Simulation summary

* Sn₂Si₄C₃Ge₃ (space group Cm), +1.2% biaxial strain in the (010) plane: DFT-r2SCAN lattice parameter a 19.33 Å, b-axis length 3.544 Å, lattice parameter c 6.093 Å, D_calc 4.805 g cm⁻³, mean distance to the closest neighbouring atom 2.098 Å, minimum first-shell coordination distance d_min of C 1.912 Å
* Sn2Ge3SSe4 (space group Cm), +0.5% biaxial strain in the (001) plane: DFT-PBEsol E(ε) − E(0) 0.357 meV/atom, mean biaxial stress (tension positive) 0.556 GPa
* Pb₂ZrTiO₆ (space group P4/mmm), started as Cmmm: SevenNet-l3i5 (machine-learned potential) V/N 13.7 Å³ per atom
* In₂SbCl (space group Pmn2₁): DFT-PBEsol lattice parameter a 4.522 Å, b-axis length 9.245 Å, lattice parameter c 5.496 Å, D_calc 5.591 g cm⁻³, mean distance to the closest neighbouring atom 2.703 Å, minimum first-shell coordination distance d_min of In 2.596 Å
* L21 Ni₂MnIn, -1.6% biaxial strain in the (001) plane: PW91 density of states within about 0.2 eV of the Fermi energy 0.693 states/eV per atom, mean carrier speed at the Fermi energy 4.535 10⁵ m/s, DOS spin polarization near EF -36.97 %, largest single-site spin moment (m_max) 3.585 Bohr magnetons; vs observed: unstrained Ni2MnIn (Fm-3m): ordered moment 3.7 μB (for Mn, 15 K, XMCD)
* CaC2-type BaC₂: DFT-PBE V/N 23.3 Å³ per atom
* Ti₂Pt₂GeSi (space group P4̄m2): DFT-PBEsol Debye temperature ΘD from the average sound velocity 349.0 K
* Mo₃S₄Se₂, two-dimensional crystal, +1% biaxial strain in its plane: HSE06@PBE computed Eg (direct) 2.248 eV
* FePt₂Ni₂ (space group Imm2): DFT-PBEsol formation enthalpy -0.08 eV/atom
* YNbO₄ (space group P2/c), +2% biaxial strain in the (010) plane: DFT (LDA) computed band gap Eg 3.36 eV; vs observed: unstrained YNbO4 (C2/c): optical gap 4.3 eV (luminescence excitation spectrum)
* Ir₃VO₈ (space group Cmmm), on the lattice of Nb3VO8: DFT-PBE computed band gap Eg 0.00 eV
* Sr₂ZrHfO₆ (space group P4mm): SevenNet-l3i5 (machine-learned potential) minimum optical phonon frequency ω_min at the Γ point (imaginary modes negative) 43.71 cm^-1
* Hf₃Sn₃N₈ (space group R3̄m): PBE0@PBE computed band gap Eg 3.68 eV
* PdNi₃Sn₂Si₂ (space group Pm): SCAN density of states within about 0.2 eV of the Fermi energy 0.407 states/eV per atom
* CuMn4FeS8 (space group F-43m): MACE-MPA-0 (machine-learned potential) GH 40.39 GPa, VRH-averaged elastic modulus E 100.7 GPa, elastic constant C11 116.6 GPa, elastic constant C12 41.19 GPa, elastic constant C44 42.30 GPa, Poisson's ratio from the Hill-averaged bulk and shear moduli 0.247
* Al2AsBi (space group P3m1): DFT-r2SCAN (remark: without LO-TO splitting) highest phonon wavenumber at q = 0 (without LO–TO splitting) 360 cm^-1
* ScAlN₂ (space group P3m1): DFT-PBE computed band gap Eg 2.91 eV
* rock-salt TiN, -2% biaxial strain in the (001) plane: GFN1-xTB (tight binding) E(ε) − E(0) 8.906 meV/atom, mean biaxial stress (tension positive) -8.538 GPa
* PbSrSn₂O₆ (space group P6̄m2), at 1.5 GPa: PET-OMat-S (machine-learned potential) V/N 15.4 Å³ per atom
* Ta3NbC4 (space group Pmm2): PET-OMat-S (machine-learned potential) minimum optical phonon frequency ω_min at the Γ point (imaginary modes negative) 86.61 cm^-1
* ZrMn₂ (space group P6₃/mmc), on the lattice of TiMn2: RPBE density of states within about 0.4 eV of the Fermi energy 1.294 states/eV per atom
* MgHgZn₂O₄ (space group Ima2): MACE-MPA-0 (machine-learned potential) GH 27.01 GPa, VRH-averaged elastic modulus E 74.11 GPa
* MoO₂, two-dimensional crystal: PBE+U computed band gap Eg 0.91 eV
* MnNiZn₂Te₄ (space group Pmm2), -1% biaxial strain in the (001) plane: PET-OMat-S (machine-learned potential) E(ε) − E(0) 0.622 meV/atom, mean biaxial stress (tension positive) -0.356 GPa
* FeLi₃ (space group Pm3̄m): optB88-vdW magnetic moment per atom 0.60 Bohr magnetons per atom
* Ti₃S₅Te, two-dimensional crystal: DFT-PBE (remark: doubtful) density of states within about 0.2 eV of the Fermi energy 0.273 states/eV per atom
* BiAs (space group R3m): DFT-PBE V/N 28.8 Å³ per atom
* In₂TeSe, two-dimensional crystal: DFT-PBEsol lattice parameter a 4.144 Å, b-axis length 21.44 Å, mean distance to the closest neighbouring atom 2.702 Å, vertical height h between the lowest and highest atoms 5.690 Å
* RbNaHI (space group P4mm), +2% uniaxial strain along [001]: PBE+D3 computed Eg (direct) 3.682 eV
* double perovskite Sr₂GdTaO₆: PBE+U magnetic moment per atom 0.70 Bohr magnetons per atom
* VPO₅ (space group C2/m): DFT-PBEsol minimum first-shell coordination distance d_min of O 1.541 Å, longest O–X distance (X = first-shell neighbor) 1.567 Å
* B1 CaTe: DFT-PBE D_calc 4.251 g cm⁻³, mean distance to the closest neighbouring atom 3.199 Å, lattice parameter a 6.399 Å, average distance from the Te site to its 6 nearest neighbors 3.199 Å; vs observed: density 4.33 g/cm³ (B1), a = 6.358 Å (cubic)